Formula & Symmetry & Case & Theory & Remark & Highest zone-center phonon [cm⁻¹] & observed \\
\hline
O2Si & P3121, no. 152 & - & LDA & without LO-TO splitting & 1145 & highest zone-centre phonon 1157 cm⁻¹ (1.5 K, infrared reflectivity fit) \\
C12InLi & P6/mmm, no. 191 & - & PBEsol & without LO-TO splitting & 1428 & - \\
Ag9AuInSn & P4mm, no. 99 & - & PET-OMAD-S (machine-learned potential) & without LO-TO splitting & 162 & - \\
SrCaCo2O5 & Pmmm & - & MACE-MPA-0 (machine-learned potential) & without LO-TO splitting & 549 & - \\
w-BN & P63mc, no. 186 & - & PBEsol & without LO-TO splitting & 1118 & BN (hexagonal, P63/mmc): highest zone-centre phonon 1370 cm⁻¹ (Lorentz oscillator parameters from literature infrared data) \\
B2NP & P-4m2, no. 115 & on the lattice of B2AsN & PET-OMAD-S (machine-learned potential) & without LO-TO splitting & 856 & - \\
WMoSTe3 & P3m1 & +2.4% uniaxial strain along [1-100], other dimensions held & rVV10 & without LO-TO splitting & 363 & - \\
CdGeLi2O4 & C2/m, no. 12 & - & SevenNet-l3i5 (machine-learned potential) & without LO-TO splitting & 578 & - \\
PdNi7 & Pmmm & - & SevenNet-0 (machine-learned potential) & without LO-TO splitting & 302 & - \\
CdHg4Te5 & I-4m2 & - & PBE & without LO-TO splitting & 137 & Hg0.8Cd0.2Te (alloy, F-43m): highest zone-centre phonon 153.7 cm⁻¹ (film, 30 K, far-infrared reflectivity) \\
N2OTi2 & I4/mmm, no. 139 & - & MACE-MPA-0 (machine-learned potential) & without LO-TO splitting & 698 & - \\
Fe2HfMgPt2 & Imm2, no. 44 & - & MACE-MPA-0 (machine-learned potential) & without LO-TO splitting & 298 & - \\